Calculated properties

At the PBE0@PBE level, N_O (site 4 of 4) in orthorhombic ZnSiO3 in Imm2 (1/18 substitution) (remark: doubtful) shows a calculated widest gap near the Fermi level of 3.184 eV.

According to revPBE+D3(BJ), orthorhombic CdHgS2 in Pmm2 has a calculated widest gap near the Fermi level of 0.267 eV and a calculated gap between filled and empty levels of 0.267 eV.

At the HSE06 level, a 2D sheet of WMo2S6 shows a calculated widest gap near the Fermi level of 2.328 eV and a calculated gap between filled and empty levels of 2.328 eV.

At the PBE0@PBE level, trigonal InGa4AlN6 in P3m1 shows a calculated widest gap near the Fermi level of 2.709 eV and a calculated gap between filled and empty levels of 2.709 eV.

At the PBEsol level, Se_S× (site 1 of 2) in trigonal Cd5ZnS2Se4 in P3m1 (36-atom simulation cell) shows a calculated widest gap near the Fermi level of 0.592 eV.

According to PBEsol, tetragonal CsKH2F4 in I422 has a calculated widest gap near the Fermi level of 6.498 eV and a calculated gap between filled and empty levels of 6.498 eV.

At the revPBE+D3 level, V_In× (next to 1 As and 3 P) in monoclinic In3Al2P4As in Cm (30-atom simulation cell) shows a calculated widest gap near the Fermi level of 0.943 eV and a calculated gap between filled and empty levels of 0.000 eV.

At the PBEsol level, Se_As (next to 1 Ga and 3 In) in trigonal InGaAlAs3 in P3m1 (1/12 substitution) shows a calculated widest gap near the Fermi level of 0.244 eV and a calculated gap between filled and empty levels of 0.000 eV.

At the HSE06+D3(BJ)-ATM level, monoclinic Be5CdO6 in Cm shows a calculated widest gap near the Fermi level of 4.183 eV and a calculated gap between filled and empty levels of 4.183 eV.

According to revPBE+D3(BJ), In substituting for Ga in monoclinic GaAlO3 in C2/m (1 in 6) has a calculated widest gap near the Fermi level of 3.256 eV and a calculated gap between filled and empty levels of 3.256 eV. In experiments on GaAlO3 (alloy, R-3c), the band gap is 6.45 eV (film, XPS energy-loss onset).

According to HSE06@PBE, V_Se× (site 1 of 2) in monoclinic PtPdSe2S2 in P21 (24-atom simulation cell) has a calculated widest gap near the Fermi level of 0.399 eV and a calculated gap between filled and empty levels of 0.399 eV.

At the PBE0 level, Cl_S (next to 3 Sn) in trigonal TiSnS2Se2 in P3m1 (1/8 substitution) shows a calculated widest gap near the Fermi level of 0.675 eV and a calculated gap between filled and empty levels of 0.000 eV.

According to LDA, Al_Si (site 2 of 4) in monoclinic SiO2 in C2 (dopant: Al, 12.5%) has a calculated widest gap near the Fermi level of 5.382 eV and a calculated gap between filled and empty levels of 0.019 eV. Measurements on undoped SiO2 (amorphous, fused silica) find a band gap of 8.9 eV.

According to PBEsol, a neutral Se vacancy (next to 2 Bi and 1 Sb) in a sheet of BiSbSe2Te (20-atom cell) has a calculated widest gap near the Fermi level of 0.382 eV and a calculated gap between filled and empty levels of 0.382 eV.

According to PBE, V_Ga× (site 2 of 3) in rhombohedral Ga3Al2As5 in R3m (40-atom simulation cell) has a calculated widest gap near the Fermi level of 0.400 eV and a calculated gap between filled and empty levels of 0.000 eV. When Al0.40Ga0.60As (alloy, F-43m) is measured, the band gap is 1.92 eV (film, 296 K, band-edge photoluminescence peak energy, composition by AES).

At the HSE06@PBE level, O_i× in trigonal GaAl5N6 in P31m (36-atom simulation cell) shows a calculated widest gap near the Fermi level of 5.159 eV and a calculated gap between filled and empty levels of 5.159 eV.

At the r2SCAN level, V_C× in tetragonal SiC in I-4m2 (32-atom supercell at -1.2% (001) epitaxial strain) shows a calculated widest gap near the Fermi level of 0.594 eV and a calculated gap between filled and empty levels of 0.191 eV. When undoped SiC (4H, P63mc) is measured, the band gap is 3.23 eV (300 K).

At the PBEsol level, rhombohedral Sc2GaAlO6 in R3 shows a calculated widest gap near the Fermi level of 4.404 eV and a calculated gap between filled and empty levels of 4.404 eV.

At the PBE level, a neutral Zn vacancy (site 2 of 3) in MgHgZn3S5 in Cm (30-atom cell) (remark: doubtful: the moment doesn't fit the electron count, so bands are partly filled on this k-mesh) shows a calculated widest gap near the Fermi level of 1.130 eV and a calculated gap between filled and empty levels of 0.000 eV.

At the PBE level, Se_I (5-fold site) in orthorhombic Cs2Nb2I3Br3 in Amm2 (1/9 substitution) shows a calculated widest gap near the Fermi level of 0.478 eV and a calculated gap between filled and empty levels of 0.000 eV.

At the HSE06 level, a neutral Se vacancy in SrSe2 in I4/mcm (24-atom cell) shows a calculated widest gap near the Fermi level of 1.274 eV and a calculated gap between filled and empty levels of 1.274 eV.

At the r2SCAN level, RbYS2 in R-3m shows a calculated widest gap near the Fermi level of 2.753 eV and a calculated gap between filled and empty levels of 2.753 eV. As measured, RbYS2 (R-3m) has an optical gap of 4.04 eV (at room temperature, from photoluminescence excitation spectra, on an Eu-doped single crystal).

According to PBEsol+D3(BJ), Ga2CS in R3m has a calculated widest gap near the Fermi level of 0.778 eV and a calculated gap between filled and empty levels of 0.778 eV.

At the PBE+D3 level, AlAs in Pa-3 shows a calculated widest gap near the Fermi level of 0.373 eV and a calculated gap between filled and empty levels of 0.373 eV. As measured, AlAs (F-43m) has a band gap of 2.17 eV (298 K).

According to r2SCAN+D3(BJ), V_Mg× in tetragonal MgGeP2 in I-42d (32-atom simulation cell) has a calculated widest gap near the Fermi level of 1.185 eV and a calculated gap between filled and empty levels of 0.000 eV. In the lab, undoped MgGeP2 (sphalerite, F-43m) shows a band gap of 2.0 eV.

According to PBEsol, a neutral Sn vacancy in antiperovskite Ca3SnO in Pm-3m (35-atom cell) has a calculated widest gap near the Fermi level of 0.420 eV and a calculated gap between filled and empty levels of 0.000 eV.

At the HSE06@PBE level, S_Se× (site 2 of 2) in trigonal Cd2SSe in P3m1 (32-atom simulation cell) shows a calculated widest gap near the Fermi level of 1.590 eV and a calculated gap between filled and empty levels of 1.590 eV.

According to r2SCAN0, Sc_Ga× (site 1 of 2) in monoclinic ScGa2Al3N6 in Cm (36-atom simulation cell) has a calculated widest gap near the Fermi level of 5.664 eV and a calculated gap between filled and empty levels of 5.664 eV.

According to PBE0, YNbO4 in P2/c has a calculated widest gap near the Fermi level of 5.732 eV and a calculated gap between filled and empty levels of 5.732 eV. In experiments on YNbO4 (monoclinic fergusonite, C2/c), the band gap is 4.56 eV (powder, 300 K, diffuse reflectance).

According to PBEsol, Se_As in tetragonal NaMgAs in P4/nmm (1/8 substitution) has a calculated widest gap near the Fermi level of 0.731 eV and a calculated gap between filled and empty levels of 0.000 eV.

At the PBE+D3 level, hexagonal La2O2S shows a calculated widest gap near the Fermi level of 3.106 eV and a calculated gap between filled and empty levels of 3.106 eV.

At the PBEsol level, monoclinic SeS in C2 shows a calculated widest gap near the Fermi level of 1.008 eV and a calculated gap between filled and empty levels of 1.008 eV.